First-principles data

At the r2SCAN level, In$_{3}$N$_{2}$P (P3m1) (uniaxial [11-20] strain of +2%) (remark: without LO-TO splitting) shows a highest zone-center phonon of 547 cm⁻¹.

At the PET-OMAD-S+D3(BJ) (machine-learned potential) level, W4S3Se5 (P3m1) (+2.4% biaxial strain in the (0001) plane, other dimensions held) (remark: without LO-TO splitting) shows a highest zone-center phonon of 405 cm⁻¹.

At the PET-OMat-S (machine-learned potential) level, SnGaAu$_{2}$Sr (Imm2) (remark: without LO-TO splitting) shows a highest zone-center phonon of 200 cm⁻¹.

At the PET-OMat-S (machine-learned potential) level, InMg$_{2}$Rh$_{3}$ (P4/mmm) (remark: without LO-TO splitting) shows a highest zone-center phonon of 309 cm⁻¹.

At the PBEsol level, Hg$_{3}$K$_{3}$Rb$_{3}$Te$_{2}$Se (Imm2) (under 2 GPa pressure) (remark: without LO-TO splitting) shows a highest zone-center phonon of 135 cm⁻¹.

According to r2SCAN, SnAu$_{2}$BaS$_{2}$Se$_{2}$ (C2) (remark: without LO-TO splitting) has a highest zone-center phonon of 325 cm⁻¹.

According to LDA, HgAg$_{2}$SiSTe$_{3}$ (Cm) (remark: without LO-TO splitting) has a highest zone-center phonon of 479 cm⁻¹.

According to SevenNet-0+D3(BJ) (machine-learned potential), SnAu$_{4}$SiS$_{6}$ (Cm) (remark: without LO-TO splitting) has a highest zone-center phonon of 462 cm⁻¹.

At the AM05 level, AlInCu$_{2}$S$_{4}$ (I-42m) (remark: without LO-TO splitting) shows a highest zone-center phonon of 444 cm⁻¹.

At the r2SCAN level, Hg$_{4}$SSe$_{2}$Te (P-4m2) (same cell size and shape as Cd$_{4}$SSe$_{2}$Te) (remark: without LO-TO splitting) shows a highest zone-center phonon of 226 cm⁻¹.

According to LDA, γ-AlTi (P4/mmm) (remark: without LO-TO splitting) has a highest zone-center phonon of 319 cm⁻¹.

According to r2SCAN, ordered Mg$_{0.2}$Cd$_{0.8}$O (I4/m) ((100) in-plane biaxial strain of +2%, no out-of-plane cell relaxation) (remark: without LO-TO splitting) has a highest zone-center phonon of 426 cm⁻¹.

At the r2SCAN level, Ag5Pd (P-62m) (on the lattice of Ag5In) (remark: without LO-TO splitting) shows a highest zone-center phonon of 144 cm⁻¹.

According to PET-OMat-S (machine-learned potential), B20 MnSi (P213) (remark: without LO-TO splitting) has a highest zone-center phonon of 460 cm⁻¹. When MnSi (P213) is measured, the highest zone-centre phonon is 452 cm⁻¹ (single crystal, 17 K, Raman scattering).

At the PBEsol level, PtIrScZn (F-43m) (remark: without LO-TO splitting) shows a highest zone-center phonon of 269 cm⁻¹.

According to HSE12s, Ni2GeO4 (Fd-3m) (remark: without LO-TO splitting) has a highest zone-center phonon of 804 cm⁻¹.

At the PBEsol level, B$_{2}$NP (R3m) (remark: without LO-TO splitting) shows a highest zone-center phonon of 1071 cm⁻¹.

At the LDA level, MgPt2Al (P4/mmm) (on the lattice of MgAu2Al) (remark: without LO-TO splitting) shows a highest zone-center phonon of 262 cm⁻¹.

According to SevenNet-l3i5 (machine-learned potential), Ga$_{2}$BAlN$_{3}$P (Pm) (remark: without LO-TO splitting) has a highest zone-center phonon of 804 cm⁻¹.

According to PET-OMAD-S (machine-learned potential), PbSnCd$_{2}$PSb$_{3}$ (P1) (remark: without LO-TO splitting) has a highest zone-center phonon of 300 cm⁻¹.

According to SG4, LuRhH6 (R-3m) (remark: without LO-TO splitting) has a highest zone-center phonon of 2010 cm⁻¹.

At the r2SCAN level, Si$_{2}$C$_{3}$ (I-4m2) (remark: without LO-TO splitting) shows a highest zone-center phonon of 1031 cm⁻¹.

At the PET-MAD-S 1.6 (machine-learned potential) level, indium gallium aluminum antimonide (In₂GaAlSb₄) (I4̄2m) (remark: without LO-TO splitting) shows a highest zone-center phonon of 290 cm⁻¹.

At the MACE-MPA-0 (machine-learned potential) level, Ba3Ti2S6 (I4/mmm) (+0.5% biaxial strain in the (001) plane) (remark: without LO-TO splitting) shows a highest zone-center phonon of 321 cm⁻¹.

According to HSE06, RhNa$_{2}$CsCl$_{6}$ (R-3) (under 6 GPa pressure) (remark: without LO-TO splitting) has a highest zone-center phonon of 352 cm⁻¹.

At the PBEsol level, Ca$_{6}$Te$_{2}$S$_{3}$Se (C2) (same cell size and shape as Sr$_{6}$Te$_{2}$S$_{3}$Se) (remark: without LO-TO splitting) shows a highest zone-center phonon of 219 cm⁻¹.

At the r2SCAN level, BaB$_{2}$HfO$_{6}$ (R-3c) (remark: without LO-TO splitting) shows a highest zone-center phonon of 1263 cm⁻¹.

According to r2SCAN, Ir$_{4}$P$_{4}$Te$_{3}$S (R3) ((0001)-plane biaxial strain: +1.5%) (remark: without LO-TO splitting) has a highest zone-center phonon of 393 cm⁻¹.

At the PBEsol level, BeHgS2 (Cm) (remark: without LO-TO splitting) shows a highest zone-center phonon of 555 cm⁻¹.

According to PET-OMat-S (machine-learned potential), GaLaAlCa (F-43m) (remark: without LO-TO splitting) has a highest zone-center phonon of 200 cm⁻¹.

At the PET-OMat-S (machine-learned potential) level, In$_{3}$CuLa$_{4}$ (Pmm2) (ε = +1% along [010], all other strain components zero) (remark: without LO-TO splitting) shows a highest zone-center phonon of 148 cm⁻¹.

According to HSE06, AgTi (Pmma) ((010)-plane biaxial strain: -2.4%) (remark: without LO-TO splitting) has a highest zone-center phonon of 242 cm⁻¹.